DFT results

At the PBEsol+D3(BJ) level, Sr2IrH5 [I4mm] (+3.6% uniaxial strain along [001]) shows a lowest ω_opt(Γ) (< 0 if imaginary) of 118.0 cm-1.
According to N12, V3O4 [#139] (remark: doubtful) has a magnetization M of 0.15 μ_B/atom.
According to SCAN+rVV10, NbCu5 [#216] has a calculated electronic band gap of 0.00 eV.
According to GGA-PBEsol, TiRu3 [Pm-3m] (remark: without LO-TO splitting) has a maximum zone-center phonon frequency (no LO-TO splitting) of 243 cm-1.
At the PET-OMat-S (machine-learned potential) level, ZnPb2HgS4 [#111] shows a V/N of 29.4 Å³/atom.
According to r2SCAN+rVV10, InGa2AlSb4 [#111] has an average electron effective mass of 0.04 m_e.
At the HSE level, Zr2O [#58] shows a density of states within about 0.4 eV of the Fermi energy of 0.314 states/eV per atom.
According to HSE, Al3PAs2 [#119] (biaxially strained by +1.6% in the (110) plane) has a calculated Eg^dir of 2.506 eV, an E_strain of 4.274 meV per atom and an average in-plane stress (tensile positive) of 1.930 GPa.
According to HSE, MgYSiGe2 [#156] has a ΔEf of -0.29 eV/atom.
According to r²SCAN, Rb4BeAs2 [R-3m] has a calculated density of 3.076 g/cm³, a mean nearest-neighbor separation of 2.904 Å, a lattice parameter a of 5.930 Å, a c of 26.63 Å and a Rb-site bond distance averaged over the first neighbor shell of 3.979 Å.
According to r²SCAN, K2TaNbO6 [#44] has a V/N of 12.8 Å³/atom.
At the LDA level, RbNaBr2 [R-3m] shows a ΔEf of -1.87 eV/atom.
At the HSE level, Ru3Zn [#123] (using the Co3Zn cell parameters) shows a lowest ω_opt(Γ) (< 0 if imaginary) of 173.6 cm-1.
At the rVV10 level, MgRhPtAl [#216] shows a ΔEf of -0.88 eV/atom.
At the GGA-PBEsol level, Ba3La2Y2O9 [#146] shows a V/N of 18.0 Å³/atom.
According to GGA-PBEsol, BaSr3CaO5 [#8] has a V/N of 16.9 Å³/atom.
According to GGA-PBEsol, CuCrSe2 [#160] (pressure: 5 GPa) has a V/N of 17.4 Å³/atom. In experiments on CuCrSe2 (R3m) at ambient pressure, the volume is 18.89 Å³/atom (diffraction).
At the SevenNet-0 (machine-learned potential) level, Ti3Zn2In [#123] shows a ΔEf of -0.22 eV/atom.
At the HSE06+D3 level, IrSF [#156] (pressure: 4 GPa) shows a calculated electronic band gap of 2.16 eV.
At the HSE level, Na3TeF [#221] (biaxially strained by -0.8% in the (001) plane) shows a lowest ω_opt(Γ) (< 0 if imaginary) of 109.0 cm-1.
At the PET-OMAD-S (machine-learned potential) level, Sn5C4Ge [Cm] shows a V/N of 17.9 Å³/atom.
According to r²SCAN, thortveitite-type In2Ge2O7 has a V/N of 13.0 Å³/atom. As measured, it has a volume of 12.73 Å³/atom (300 K, diffraction).
According to WC, Li7TaO6 [R3] has a V/N of 9.4 Å³/atom.
At the HSE level, Mg8Cu2AlZn [#89] (uniaxial strain ε = -1% along [001]) shows a V/N of 19.3 Å³/atom.